Tb3TiBi5 [P6_3/mcm] by r2SCAN+rVV10 → volume 26.9 Å³ per atom
BaEuTe2 [R-3m] by PBE → volume 39.4 Å³ per atom
Si16Sb8As30Te9 [P-3] by r2SCAN+rVV10 → volume 26.6 Å³ per atom
Na2ZrF6 [P4_2/mnm] by PBE → volume 15.5 Å³ per atom; vs observed: Na2ZrF6 (P21/c): volume = 13.34 Å³/atom (diffraction)